DFT results

vaterite-type LuBO3 (space group C2/c)
functional: HSE06
calculated min. direct gap: 7.49 eV

LaZr3N5 (space group Cmcm)
functional: r²SCAN
formation enthalpy: -1.83 eV/atom

Ti9V9Zn17Ga37 (space group Immm)
functional: r²SCAN
formation enthalpy: -0.26 eV/atom

Hf2TiO6 (space group P2_1/c)
functional: r2SCAN+U
crystallographic density D_x: 8.07 g/cm³
formation energy with respect to competing phases: 27 meV per atom

KB5C (space group P4/nmm)
functional: HSE06
calculated band-gap energy: 1.66 eV

Rb4MgCl6 (space group R-3c)
functional: r2SCAN+rVV10
rigidity modulus: 12 GPa
Young's modulus of elasticity: 30 GPa

rhombohedral Zn2GeO4
functional: HSE06
mean atomic volume: 13.4 Å³ per atom
expt.: volume 13.41 Å³/atom (diffraction)

LiBi4S7 (space group P1)
functional: r2SCAN+rVV10
magnetic moment: 0.00 μB per atom

Cr3Si-type Mo3Sn
functional: PBEsol
calculated band-gap energy: 0.00 eV

Tl2Sc6Sb3Te6 (space group P6_3/mcm)
functional: r²SCAN
mean atomic volume: 30.9 Å³ per atom

InRhO4 (space group P2_1/c)
functional: r²SCAN
maximum local magnetic moment: 0.67 Bohr magnetons
μ_0M: 0.00 T
magnitude of the spin polarization at the Fermi level: 0.00 %
E(lowest non-FM order) − E(FM): -15 meV per magnetic atom

CaTe (space group P6_3/mmc)
functional: r2SCAN+rVV10
rigidity modulus: 26 GPa
Young's modulus of elasticity: 65 GPa

ThPa3NbV4Si3O28 (space group P1)
functional: r2SCAN+U
calculated band-gap energy: 3.00 eV

V5W3Re10Al2(107) (space group I4/mmm)
functional: r²SCAN
γ_surf: 3.65 J/m²

La2CdAsP3 (space group P2_1)
functional: r²SCAN
incompressibility: 68 GPa

LiPd2Al3(11-20) (space group P-3m1)
functional: r²SCAN
γ_surf: 1.21 J/m²

BaHgSe2 (space group Pnma)
functional: HSE06
calculated min. direct gap: 2.60 eV
calculated E_g (with SOC): 2.51 eV
expt.: BaHgSe2 (Pmc21): band gap 1.56 eV (optical diffuse reflectance spectroscopy)

K3IrSn12 (space group Fm-3)
functional: r2SCAN+rVV10, with faces that a learned potential relaxed and DFT didn't
5 nm particle formation energy from slabs optimized with a machine learning potential rather than DFT: -0.030 eV/atom

Cu2TeSe2 (space group C2)
functional: r2SCAN+rVV10
magnetic moment: 0.00 μB per atom

L12 ZrRh3(111) (space group Pm-3m)
functional: r²SCAN
work function φ: 4.44 eV

Ce2Rh2O7 (space group Fd-3m)
functional: HSE06
calculated band-gap energy: 1.60 eV

KTi4O6 (space group P21/m)
functional: r²SCAN
formation enthalpy: -2.85 eV/atom

HAsO3 (space group C2/c)
functional: rev-vdW-DF2
area-normalized exfoliation energy: 47.4 meV Å⁻²

Mn2Ni3Si(11-20) (space group P6_3/mmc)
functional: r²SCAN
work function φ: 4.14 eV

Ag3Be6O6(BO3) (space group P-62m), V_O^0, oxygen chemical potential at its upper limit
functional: HSE06
energy of formation: 4.11 eV

Bi(HSeO3)(SeO3) (space group Cc)
functional: r2SCAN+rVV10
calculated min. direct gap: 4.11 eV

Cu2TiSi4O12 (space group C2/m)
functional: r2SCAN+U+rVV10
area-normalized exfoliation energy: 15.2 meV Å⁻²

wolframite-type ScTaO4
functional: HSE06
calculated band-gap energy: 5.84 eV

LiCu15B16OSe31 (space group P1)
functional: r2SCANh
formation energy with respect to competing phases: 31 meV per atom

Li2TeO4 (space group P4_122)
functional: r²SCAN
crystallographic density D_x: 4.51 g/cm³
formation energy with respect to competing phases: -51 meV per atom
E_coh: 4.08 eV/atom
expt.: density 4.48 g/cm³ (tetragonal, distorted inverse spinel, measured density)

Pb12O17 (space group P-1)
functional: r²SCAN
crystallographic density D_x: 9.68 g/cm³
formation energy with respect to competing phases: 33 meV per atom
E_coh: 3.93 eV/atom

CaLuScO4 (space group Pnma)
functional: an estimate of Ce³⁺'s light (PBEsol ΔSCF and a learned potential's force constants)
estimated Stokes shift of the Ce³⁺ emission: 0.35 eV
estimated FWHM of each of the two Ce³⁺ emission bands at 300 K: 240 meV